LDA (VWN) run on tetragonal LiLaAg2 [P4/mmm], uniaxially strained by +1.6% along [110] finished: DOS within ~0.2 eV of E_F = 0.646 states/eV per atom, ⟨v_F⟩ = 5.178 10⁵ m/s
HSEsol run on half-Heusler TiNiSi, uniaxial strain ∥ [111]: +1.6%, transverse dimensions constant finished: computed lowest direct band-gap energy E_dir = 1.674 eV
PBE run on rhombohedral Li2MnTa3O8 [R3m], uniaxially strained by +3% along [0001] finished: DOS within ~0.4 eV of E_F = 0.279 states/eV per atom, spin polarization around the Fermi energy = 7.52 %, largest atomic spin magnetic moment = 3.961 μB, strain energy = 3.753 meV/atom, uniaxial tensile stress (negative in compression) = 3.331 GPa
WC run on hexagonal Hf3Cu4As2 [P-62m] finished: DOS within ~0.2 eV of E_F = 0.378 states/eV per atom
PET-MAD-S 1.6+D3(BJ) (machine-learned potential) run on YInN2 [P3m1] finished: bulk modulus K = 170 GPa
optB88-vdW run on Cr3Te4 [C2/m], spins alternating (010) planes finished: DOS within ~0.4 eV of E_F = 0.530 states/eV per atom, largest atomic spin magnetic moment = 3.010 μB [experiment: Cr3Te4 (monoclinic, C2/m): ordered moment = 2.68 μB (single crystal, for Cr, 3 K, field-dependent magnetization M(H))]
r2SCAN run on Nd2FeO4 [I4/mmm] (remark: doubtful) finished: DOS within ~0.2 eV of E_F = 0.623 states/eV per atom, spin polarization around the Fermi energy = 42.42 %
optB88-vdW run on rhombohedral Hf5C2N3 [R-3m] finished: DOS within ~0.2 eV of E_F = 0.227 states/eV per atom
GFN1-xTB (tight binding) run on wurtzite GaAs [P6_3mc], strained +6.75% in shear between [11-20] and [1-100] finished: strain energy = 10.38 meV/atom, shear stress τ = 2.053 GPa
PBE run on rhombohedral HoMn12B6 [R-3m] finished: length of lattice vector a = 9.532 Å, unit-cell edge length c = 7.450 Å
HSE06@PBE run on monoclinic GaAl2N3 [Cm], uniaxially strained by +1% along [100] finished: computed lowest direct band-gap energy E_dir = 4.393 eV [experiment: GaAl2N3 (alloy, P63mc): band gap = 4.87 eV (film, optical transmittance and reflectance)]
PBEsol run on TiTaCN [P4/mmm] finished: E_form = -1.21 eV per atom
SCAN run on Ti4Al2CN [P-3m1] finished: DOS within ~0.2 eV of E_F = 0.434 states/eV per atom
GW (G0W0 from PBE) run on trigonal CsNaI2 [P-3m1] finished: computed lowest direct band-gap energy E_dir = 5.377 eV
PBE run on cubic TaRuZn2 [Fm-3m] finished: average volume per atom = 14.6 A^3/atom
PBE+D4 run on tetragonal CaIn2Si2 [P4mm], uniaxially strained by +1.5% along [001] finished: strain energy = 0.996 meV/atom, uniaxial tensile stress (negative in compression) = 0.826 GPa
r2SCAN run on B2 TiCu [Pm-3m] finished: average volume per atom = 14.4 A^3/atom [experiment: TiCu (P4/mmm): volume = 14.08 Å³/atom (diffraction)]
PET-OMat-S+D3(BJ) (machine-learned potential) run on trigonal HfZr2S6 [P-3m1], -4.5% equibiaxial strain in (0001) finished: average volume per atom = 19.3 A^3/atom
SevenNet-l3i5 (machine-learned potential) run on monoclinic Pb2ZrHfO6 [Cm] finished: lowest q = 0 optical phonon frequency ν_opt (minus sign if imaginary) = 31.89 1/cm
PBEsol run on trigonal AuIn2Sb2 [P-3m1], at 1 GPa (remark: doubtful: the cells may differ in a second way, such as a distortion that only some of them made, so their differences needn't come from the stated change) finished: DOS within ~0.2 eV of E_F = 0.529 states/eV per atom
rigid-ion Morse (force field) run on orthorhombic MgZnSnO4 [Imma], +1% equibiaxial strain in (001) finished: strain energy = 1.351 meV/atom, mean in-plane stress σ_∥ (positive = tensile) = 1.875 GPa
vdW-DF-cx run on B1 ZnS (remark: doubtful: it includes the strain energy of another functional's geometry) finished: energy difference ΔE with respect to the P3m1 phase = 164.6 meV/atom
SevenNet-l3i5+D3(BJ) (machine-learned potential) run on monoclinic BiSbO4 [P2_1/c], -3% equibiaxial strain in (001) finished: average volume per atom = 14.5 A^3/atom [experiment: unstrained BiSbO4 (C2/c): volume = 12.86 Å³/atom (293 K, diffraction)]
PBEsol run on monoclinic Sc2InBN4 [P2/m] (remark: doubtful: the gap is so narrow that the bands may be inverted) finished: direction-averaged hole mass m_h (harmonic mean) = 0.628 m0